1. NbVO5 (space group Pnma), phosphorus dopant on an oxygen site (P(O)) (site 4 of 4), 1/20 substitution: DFT-HSE06 calculated widest gap near the Fermi level 1.344 eV, calculated gap between filled and empty levels 1.344 eV, net spin moment of the cell 1 μB, largest spin moment on one atom 0.440 μB
2. Cs2PtCl4 (space group P4/mmm), neutral chlorine vacancy (VCl), 28-atom host supercell: DFT-PBEsol calculated widest gap near the Fermi level 0.821 eV, calculated gap between filled and empty levels 0.821 eV
3. ferroelectric RbH2PO4 (space group Fdd2): DD-r2SCANH calculated widest gap near the Fermi level 9.999 eV, calculated gap between filled and empty levels 9.999 eV
4. ScAlO3 perovskite (space group Pnma), tantalum dopant on an aluminum site (TaAl), 1/8 substitution: DFT-HSE06 calculated widest gap near the Fermi level 4.130 eV, calculated gap between filled and empty levels 1.746 eV, net spin moment of the cell 2 μB
5. B3Si (space group Imma), Tl substituting for Si (site 1 of 2), 1 in 16: DFT (LDA) (remark: doubtful: the moment doesn't fit the electron count, so bands are partly filled on this k-mesh) calculated widest gap near the Fermi level 0.634 eV, calculated gap between filled and empty levels 0.000 eV; vs observed: undoped B3Si (Imma): band gap = 2.0 eV (diffuse reflectance)
6. RbK4CuO2Se (space group P4/mmm), barium dopant on a rubidium site (BaRb), 1/4 substitution: DD-r2SCANH (remark: doubtful) calculated widest gap near the Fermi level 2.554 eV, net spin moment of the cell 1 μB
7. Sc2GeSb2Te7 (space group P-3m1), neutral antimony-on-scandium antisite (SbSc), 36-atom host supercell: DFT-r2SCAN calculated widest gap near the Fermi level 0.213 eV, calculated gap between filled and empty levels 0.213 eV
8. Fr4IrO4 (space group C2/m), neutral oxygen vacancy (VO), 36-atom host supercell: mBEEF (remark: not the ground state) calculated widest gap near the Fermi level 0.287 eV, calculated gap between filled and empty levels 0.157 eV